hcp cobalt was studied in MS2, where its lattice parameter a equals 2.464 Å and its cell parameter along the c axis equals 4.080 Å. When it is measured, a = 2.5, c = 4.1 Å (hexagonal).
Zr2InC MAX phase was studied in r2SCAN+rVV10, where its lattice parameter a equals 3.354 Å and its cell parameter along the c axis equals 14.975 Å. Experiment gives it a = 3.34, c = 14.91 Å (MAX phase).
YNiGe3 [Cmmm] was studied in RPBE, where its lattice parameter a equals 4.155 Å, its cell parameter along the b axis equals 21.856 Å and its cell parameter along the c axis equals 4.137 Å. When YNiGe3 (Cmmm) is measured, a = 4.054, b = 21.52, c = 4.062 Å (orthorhombic SmNiGe3-type, 300 K, Cmmm setting, powder x-ray diffraction with Si reference, on the paper's own axes).
Within AM05, C15 LaPt2 is found to have a lattice parameter a of 7.732 Å. Measurements on it find a = 7.755 Å (diffraction).
Within r2SCAN+rVV10, HoPt2 [Fd-3m] is found to have a lattice parameter a of 7.582 Å. In experiments on it, a = 7.586 Å (diffraction).
Within rev-vdW-DF2, rock salt lanthanum monotelluride is found to have a lattice parameter a of 6.445 Å. Experimentally, it has a = 6.41 Å (rock-salt).
Within PBEsol, praseodymium aluminate [R-3c] is found to have a lattice parameter a of 5.345 Å and a cell parameter along the c axis of 12.944 Å. Measurements on it find a = 5.334, c = 12.984 Å (neutron powder diffraction).
Within B3LYP, tin(IV) fluoride [I4/mmm] is found to have a lattice parameter a of 4.122 Å and a cell parameter along the c axis of 8.511 Å. In the lab, it shows a = 4.048, c = 7.93 Å (SnF4 type).